Experiment gives PdMn (Pm-3m) a volume of 15.63 Å³/atom (diffraction). At the HSEsol level, PdMn in Pm-3m shows a volume of 14.7 Å³ per atom.
Experiment gives Fe2BP3O12 (P63/m) a volume of 11.52 Å³/atom (293 K, diffraction). According to PBE0, Fe2BP3O12 in P63/m has a volume of 11.7 Å³ per atom.
Experiment gives AlOCl (Pmmn) a volume of 16.71 Å³/atom (diffraction). At the HSE06 level, AlOCl in Pmmn shows a volume of 16.7 Å³ per atom.
According to BLYP, Zn2P2S6 in C2/m (remark: it relaxed far from the starting structure) has a volume of 40.9 Å³ per atom.
At the r2SCANh level, L21 SnZrPd2 shows a volume of 17.8 Å³ per atom.
When Al3U (Pm-3m) is measured, the volume is 19.23 Å³/atom (diffraction). At the PBE level, Al3U in Pm-3m shows a volume of 19.5 Å³ per atom.
Experiment gives Pd3Ti (Pm-3m) a volume of 13.94 Å³/atom (diffraction). At the HSE06 level, D024 Pd3Ti in P6_3/mmc shows a volume of 14.7 Å³ per atom.
When VNdO4 (I41/amd) is measured, the volume is 14.39 Å³/atom (diffraction). According to vdW-DF3-opt2, VNdO4 in I4_1/amd has a volume of 14.5 Å³ per atom.